Calculations on K2Sb2TiS6 in P-3, #147 with PBEsol yield a lowest optical-branch frequency at the BZ center (negative for an imaginary mode) of 67.05 cm^-1. Calculations on Ga8CrW in C2/m, #12 with PET-OMat-S (machine-learned potential) yield a volume of 15.5 A^3/atom. With optB88-vdW, we obtain for IrSn2 in Fm-3m a volume of 22.3 A^3/atom. Experiment gives it a volume of 21.22 Å³/atom (diffraction). Calculations on MoSnS4 in P-6m2, #187 (on the lattice of SnMoSe4) with rVV10 yield an average nearest-neighbor distance of 2.597 angstrom and an average of the 3 shortest interatomic distances from the S site of 2.597 angstrom. With LDA, we obtain for HfY2SiO7 in Cm, #8 (+0.5% uniaxial strain along [001]) a strain energy of 0.078 meV/atom and a longitudinal stress in uniaxial tension (+) or compression (−) of 0.470 GPa. Calculations on SnCoCu2S4 in Fmm2, #42 (+1% biaxial strain in the (001) plane) with SCAN yield a maximum local spin moment of 2.208 Bohr magnetons. Calculations on ZnMn2S3 in Immm, #71 (+4.5% uniaxial strain along [001]) with SCAN (remark: not the ground state) yield a net magnetization of 1.65 μB per atom. With PET-MAD-S 1.6 (machine-learned potential), we obtain for WHfO4 in Pc, #7 a VRH shear modulus G of 90.78 GPa, a Young's modulus (Voigt–Reuss–Hill average) of 240.2 GPa, a VRH Poisson's ratio of 0.323, an aggregate compressional wave velocity V_P of 5.673 km s⁻¹, a polycrystalline shear wave velocity of 2.902 km s⁻¹ and an elastic Debye temperature θ_D of 435.9 K. Calculations on GdAgAl3 in I4mm with PBEsol yield a net magnetization of 1.41 μB per atom. Calculations on tetragonal HfO2 with PW91 yield a volume of 11.3 A^3/atom. When HfO2 (P21/c) is measured, the volume is 11.53 Å³/atom (diffraction). With GFN1-xTB (tight binding), we obtain for 3C-SiC in F-43m (+1% biaxial strain in the (111) plane, other dimensions held) a lowest optical-branch frequency at the BZ center (negative for an imaginary mode) of 662.0 cm^-1. With HSE06@PBE, we obtain for Si2GeO6 in C222 (+1.6% uniaxial strain along [100]) a theoretical band gap of 6.38 eV.